C₂ClNO (P1̄) (under 1 GPa pressure) was studied in HSE06+D3, where its lattice constant a equals 3.926 Å, its lattice constant b equals 6.636 Å, its lattice constant c equals 6.687 Å, its density equals 1.779 g/cm³, its mean distance to the nearest neighbour equals 1.279 Å and its shortest distance from C to its first shell of neighbours equals 1.152 Å.

Sr2GaP2O8F2 (P21/c) was studied in r2SCAN, where its lattice constant a equals 8.150 Å, its lattice constant b equals 7.293 Å, its lattice constant c equals 13.49 Å, its density equals 4.089 g/cm³, its mean distance to the nearest neighbour equals 1.729 Å and its β of the conventional cell equals 106.7 °.

Within r2SCAN, CaCoNi₂Ga₄ (R3̄m) is found to have a lattice constant a of 4.002 Å, a lattice constant c of 26.99 Å, a density of 6.591 g/cm³, a mean distance to the nearest neighbour of 2.520 Å, a shortest distance from Co to its first shell of neighbours of 2.475 Å and a longest distance from Co to its first shell of neighbours of 2.479 Å.

Within HSE06, Cd7BeS6Se2 (P3m1) (-2% biaxial strain in the (11-20) plane) is found to have a lattice constant a of 4.084 Å, a lattice constant c of 26.59 Å, a density of 4.851 g/cm³, a mean distance to the nearest neighbour of 2.464 Å, a shortest distance from Cd to its first shell of neighbours of 2.519 Å and a longest distance from Cd to its first shell of neighbours of 2.626 Å.

RbGaHf₂O₆ (P4/mmm) (biaxially strained by +4.5% in the (110) plane) was studied in r2SCAN, where its lattice constant a equals 6.037 Å, its lattice constant c equals 4.225 Å, its density equals 6.573 g/cm³, its mean distance to the nearest neighbour equals 2.097 Å, its shortest distance from Ga to its first shell of neighbours equals 1.888 Å and its longest distance from Ga to its first shell of neighbours equals 1.956 Å.

Mn2Au3 (I4/mmm) (+2% biaxial strain in the (001) plane) was studied in PBEsol, where its lattice constant a equals 3.379 Å, its lattice constant c equals 14.19 Å, its density equals 14.37 g/cm³, its mean distance to the nearest neighbour equals 2.738 Å, its shortest distance from Mn to its first shell of neighbours equals 2.727 Å and its longest distance from Mn to its first shell of neighbours equals 3.379 Å.

ZrTiSe4 (P2/m) (-2% biaxial strain in the (001) plane) was studied in r2SCAN+D3(BJ), where its lattice constant a equals 5.966 Å, its lattice constant b equals 3.596 Å, its lattice constant c equals 6.400 Å, its density equals 5.503 g/cm³, its mean distance to the nearest neighbour equals 2.580 Å and its shortest distance from Zr to its first shell of neighbours equals 2.655 Å.

Within r2SCAN+D3(BJ), Sn₅S₆Te₄ (P3m1) (biaxially strained by -0.8% in the (0001) plane) is found to have a lattice constant a of 3.800 Å, a lattice constant c of 31.61 Å, a density of 5.447 g/cm³, a mean distance to the nearest neighbour of 2.688 Å, a shortest distance from Te to its first shell of neighbours of 2.880 Å and a longest distance from Te to its first shell of neighbours of 2.891 Å.

Within r2SCAN, Pd₂NiSn₄ (R3̄m) (+3% [11̄00] uniaxial strain) is found to have a lattice constant a of 4.288 Å, a density of 8.693 g/cm³, a mean distance to the nearest neighbour of 2.640 Å and a mean transverse strain of -1.114 %.

MgCdZn₂O₄ (R3m) was studied in r2SCAN, where its lattice constant a equals 3.291 Å, its lattice constant c equals 32.94 Å, its density equals 5.344 g/cm³, its mean distance to the nearest neighbour equals 1.986 Å, its shortest distance from Mg to its first shell of neighbours equals 1.960 Å and its longest distance from Mg to its first shell of neighbours equals 1.992 Å.

Sc₄In₃N₇ (I4/mmm) (under 3 GPa pressure) was studied in r2SCAN, where its lattice constant a equals 3.220 Å, its lattice constant c equals 31.97 Å, its density equals 6.236 g/cm³, its mean distance to the nearest neighbour equals 2.233 Å, its shortest distance from In to its first shell of neighbours equals 2.277 Å and its longest distance from In to its first shell of neighbours equals 2.342 Å.

Within r2SCAN, PbSn₂S₃ (P3̄m1) is found to have a lattice constant a of 4.148 Å, a lattice constant c of 10.16 Å, a density of 5.929 g/cm³, a mean distance to the nearest neighbour of 2.921 Å, a shortest distance from S to its first shell of neighbours of 2.909 Å and a longest distance from S to its first shell of neighbours of 2.978 Å.

RbNiO6I (P312) was studied in HSE06 (remark: doubtful: two programs disagree under PBEsol), where its lattice constant a equals 4.941 Å.

Within r2SCAN, Sr₂Ag₂NiO₂Se₂ (I4/mmm) is found to have a lattice constant a of 4.086 Å, a lattice constant c of 19.51 Å, a density of 6.522 g/cm³ and a mean distance to the nearest neighbour of 2.491 Å. When it is measured, a = 4.094 Å (powder).

Within r2SCAN, HgCdSeTe (P4̄m2) (ordered, space group Pmm2, 33% unlike pairs) is found to have a lattice constant a of 4.522 Å, a lattice constant c of 12.61 Å, a density of 6.689 g/cm³ and a mean distance to the nearest neighbour of 2.738 Å.

Sr₂Zn₃Al (P6̄m2) (biaxially strained by -1% in the (112̄0) plane) was studied in r2SCAN, where its lattice constant a equals 4.515 Å, its lattice constant c equals 8.487 Å, its density equals 4.380 g/cm³, its mean distance to the nearest neighbour equals 2.842 Å, its shortest distance from Zn to its first shell of neighbours equals 2.595 Å and its longest distance from Zn to its first shell of neighbours equals 2.628 Å.

Within r2SCAN, ilmenite-type MgSnO3 (R-3) is found to have a lattice constant a of 5.266 Å, a lattice constant c of 14.09 Å, a density of 5.623 g/cm³ and a mean distance to the nearest neighbour of 2.040 Å. Measurements on it find a = 5.234 Å (rhombohedral).

Within r2SCAN+D3(BJ), C₄H₁₂As₁₀S₈ (P1̄) (under 2 GPa pressure) is found to have a lattice constant a of 6.565 Å, a lattice constant b of 8.754 Å, a lattice constant c of 9.970 Å, a density of 3.296 g/cm³, a mean distance to the nearest neighbour of 1.687 Å and a mean distance from the As site to its first shell of neighbours of 1.998 Å.

Sc₃Zr₂N₄ (R3̄m) was studied in r2SCAN, where its lattice constant a equals 3.219 Å, its lattice constant c equals 39.64 Å, its density equals 5.229 g/cm³ and its mean distance to the nearest neighbour equals 2.243 Å.

C14H18Br2At2N2 (P-1) (at 3 GPa) was studied in r2SCAN, where its lattice constant a equals 6.980 Å, its lattice constant b equals 7.878 Å, its lattice constant c equals 8.747 Å, its density equals 3.280 g/cm³, its mean distance to the nearest neighbour equals 1.287 Å and its shortest distance from C to its first shell of neighbours equals 1.078 Å.

C₃₂H₃₄N₂O₂S₂ (P1̄) (under 1.5 GPa pressure) was studied in r2SCAN+D3(BJ) (remark: doubtful: two programs disagree under rVV10), where its lattice constant a equals 4.828 Å and its lattice constant b equals 7.968 Å. Experiment gives C32H34N2O2S2 (P-1) a = 5.055, b = 8.317, c = 16.473 Å (single crystal, 173 K, single-crystal X-ray diffraction, on the paper's own axes).

Within r2SCAN, SrCaIrGaO₆ (Cm) (-1% [001] uniaxial strain) is found to have a lattice constant a of 9.485 Å, a lattice constant b of 5.497 Å, a lattice constant c of 5.493 Å, a density of 6.903 g/cm³, a mean distance to the nearest neighbour of 2.052 Å and a shortest distance from Sr to its first shell of neighbours of 2.426 Å.

SnBiS (C2/m) (under 3 GPa pressure) was studied in r2SCAN+rVV10, where its lattice constant a equals 15.05 Å, its lattice constant b equals 3.460 Å, its lattice constant c equals 7.146 Å, its density equals 7.152 g/cm³, its mean distance to the nearest neighbour equals 2.591 Å and its shortest distance from Sn to its first shell of neighbours equals 2.423 Å.

C₅H₈F₄N₂O (C2/c) (under 1 GPa pressure) was studied in r2SCAN+D3(BJ), where its lattice constant a equals 9.874 Å, its lattice constant b equals 10.40 Å, its lattice constant c equals 6.643 Å, its density equals 1.914 g/cm³, its mean distance to the nearest neighbour equals 1.227 Å and its shortest distance from C to its first shell of neighbours equals 1.089 Å. When C5H8F4N2O (C2/c) is measured, a = 10.33, b = 10.607, c = 6.864 Å (93 K, on the paper's own axes).

Within PBEsol, ZrTiMn₂Co₂ (P4̄m2) is found to have a lattice constant a of 4.770 Å, a lattice constant c of 6.760 Å, a density of 7.920 g/cm³ and a mean distance to the nearest neighbour of 2.508 Å.

Within r2SCAN, Sr₂CoN₂O₈ (C2/m) (under 2 GPa pressure) (remark: doubtful: the cells may be in different spin or electronic states, so their differences needn't come from the stated change) is found to have a lattice constant a of 11.33 Å, a lattice constant b of 4.767 Å, a lattice constant c of 6.226 Å, a density of 3.969 g/cm³, a mean distance to the nearest neighbour of 1.590 Å and a shortest distance from O to its first shell of neighbours of 1.311 Å.

Ba2AlBi5 (I4mm) was studied in PBEsol, where its lattice constant a equals 6.997 Å, its lattice constant c equals 10.47 Å, its density equals 8.722 g/cm³ and its mean distance to the nearest neighbour equals 3.212 Å.

Within r2SCAN, YTa₇O₁₉ (P6̄c2) (biaxially strained by +1% in the (0001) plane) is found to have a lattice constant a of 6.273 Å, a lattice constant c of 19.80 Å, a density of 8.168 g/cm³, a mean distance to the nearest neighbour of 1.986 Å, a shortest distance from Y to its first shell of neighbours of 2.402 Å and a longest distance from Y to its first shell of neighbours of 2.613 Å.

Within r2SCAN, TiPdGe (Pnma) (-0.5% [001] uniaxial strain) is found to have a lattice constant a of 6.407 Å, a lattice constant b of 3.854 Å, a lattice constant c of 7.517 Å, a density of 8.120 g/cm³, a mean distance to the nearest neighbour of 2.521 Å and a shortest distance from Ti to its first shell of neighbours of 2.658 Å. As measured, TiPdGe (Pnma) has a = 6.371, b = 3.857, c = 7.537 Å (X-ray diffraction, on the paper's own axes).

Within HSE06, MgGaF₅ (C2/c) (biaxially strained by -3.6% in the (100) plane) is found to have a lattice constant a of 8.381 Å, a lattice constant b of 5.786 Å, a lattice constant c of 7.191 Å, a density of 4.003 g/cm³, a mean distance to the nearest neighbour of 1.858 Å and a shortest distance from F to its first shell of neighbours of 1.830 Å.

NiPd₂CuSn₄ (C2/m) (+2.4% [001] uniaxial strain) was studied in r2SCAN, where its lattice constant a equals 12.82 Å, its lattice constant b equals 3.980 Å, its lattice constant c equals 7.204 Å, its density equals 8.844 g/cm³, its mean distance to the nearest neighbour equals 2.605 Å and its shortest distance from Pd to its first shell of neighbours equals 2.596 Å.

Within r2SCAN, Co₂Ni₂AgAl₅ (P2/m) is found to have a lattice constant a of 6.528 Å, a lattice constant b of 2.810 Å, a lattice constant c of 6.750 Å, a density of 6.415 g/cm³, a mean distance to the nearest neighbour of 2.476 Å and a β of the conventional cell of 92.20 °.